crystal & symmetry & case & method & remark & V/N [Å^3/atom] & expt. \\
\hline
zirconium carbide & P6$_{3}$mc, no. 186 & - & PET-MAD-S 1.6 (machine-learned potential) & - & 16.4 & ZrC (Fm-3m): volume 12.98 Å³/atom (298 K, diffraction) \\
ZrHfSiGe & Pm, no. 6 & - & DFT (PBEsol) & - & 17.5 & - \\
Ge$_{2}$C$_{3}$ & R3m, no. 160 & under 4 GPa & rVV10 & - & 11.2 & - \\
nickel selenide & P6$_{3}$mc, no. 186 & - & DFT-LDA & - & 17.1 & NiSe (P63/mmc): volume 15.51 Å³/atom (diffraction) \\
rutile-type silica & - & - & DFT (PBE) & - & 8.0 & volume 7.77 Å³/atom (diffraction) \\
CdHgTe2 & P3m1 & - & PET-OMat-S (machine-learned potential) & - & 36.7 & - \\
magnesium silicon nitride & R3m, no. 160 & - & PET-MAD-S 1.6 (machine-learned potential) & - & 10.8 & - \\
Mn$_{5}$Si$_{3}$ & P6$_{3}$/mcm, no. 193 & (0001) in-plane biaxial strain of +1.5% & PET-OMat-S (machine-learned potential) & - & 12.0 & unstrained Mn5Si3 (P63/mcm): volume 12.44 Å³/atom (diffraction) \\
CrMo$_{2}$Ta$_{3}$N$_{6}$ & P3m1, no. 156 & (0001) in-plane biaxial strain of -0.5% & DFT (PBEsol) & - & 9.8 & - \\
In5Sn & R32 & -2% biaxial strain in the (0001) plane & SevenNet-l3i5 (machine-learned potential) & doubtful: it relaxed to a cell whose proportions differ from the given one's by over 8% & 27.3 & - \\
Cu2O & Pn-3m & - & PBE+U & - & 13.9 & volume 12.96 Å³/atom (diffraction) \\
PbCo$_{3}$N & Pm-3m, no. 221 & - & DFT (PBEsol) & - & 11.5 & - \\
tetragonal perovskite barium titanate & - & - & DFT (PBE) & - & 13.5 & volume 12.85 Å³/atom (diffraction) \\
Ga$_{5}$AlN$_{6}$ & Amm2, no. 38 & under 1 GPa & rev-vdW-DF2 & - & 13.1 & - \\
ZrSi$_{2}$O$_{6}$ & C2, no. 5 & - & DFT (PBE) & - & 16.4 & - \\
SnGe$_{4}$Si & P2$_{1}$, no. 4 & - & r2SCAN meta-GGA & - & 24.0 & - \\
ordered SnS$_{0.5}$Se$_{0.5}$ & Pmn2$_{1}$, no. 31 & - & rev-vdW-DF2 & - & 25.9 & - \\
ordered Sn$_{0.5}$Ge$_{0.125}$Si$_{0.375}$ & Pmm2, no. 25 & (010) in-plane biaxial strain of -1.2% & DFT (PBEsol) & - & 26.8 & - \\
ordered Ge$_{0.25}$Si$_{0.75}$ & P-4m2, no. 115 & (001) in-plane biaxial strain of -4.5% & GFN1-xTB (tight binding) & - & 21.5 & - \\
orthorhombic BaCaSn$_2$O$_6$ & No. 38 & - & revPBE & - & 14.7 & - \\
Rb3BiCl6 & Fm-3m & - & DFT-LDA & - & 35.4 & - \\
anatase hafnium oxide & - & (001) in-plane biaxial strain of +0.5% & MACE-MPA-0+D3(BJ) (machine-learned potential) & - & 14.1 & unstrained HfO2 (P21/c): volume 11.53 Å³/atom (diffraction) \\
AlTaTiC & P-3m1, no. 164 & (0001) in-plane biaxial strain of +3% & PET-OMat-S (machine-learned potential) & - & 14.9 & - \\
Hf$_{3}$GeO$_{8}$ & C2/m, no. 12 & - & MACE-MPA-0+D3(BJ) (machine-learned potential) & - & 11.8 & - \\
AlB$_{3}$P$_{4}$ & P-6m2, no. 187 & - & DFT-LDA & - & 17.5 & - \\
Al$_{2}$Ga$_{3}$Sb$_{2}$As$_{3}$ & R3m, no. 160 & - & DFT-LDA & - & 24.6 & - \\
AgNaCl$_{2}$ & R-3m, no. 166 & - & r2SCAN meta-GGA & - & 21.6 & - \\
O'3-NaNiO2 & C2/m & - & SevenNet-l3i5 (machine-learned potential) & - & 10.2 & volume 9.98 Å³/atom (diffraction) \\
cubic Laves phase Co$_{2}$Y & Fd-3m, no. 227 & - & CHGNet 0.3.0 (machine-learned potential) & - & 15.3 & volume 15.65 Å³/atom (diffraction) \\
dinickel germanide & P6$_{3}$/mmc, no. 194 & - & DFT (PBE) & - & 12.1 & - \\
PdPtSi$_{2}$ & P2$_{1}$/m, no. 11 & -1.5% [100] uniaxial strain & DFT (PBEsol) & - & 14.6 & - \\
InSc$_{2}$YN$_{4}$ & P4mm, no. 99 & (001) in-plane biaxial strain of -2.25% & PET-MAD-S 1.6 (machine-learned potential) & - & 12.3 & - \\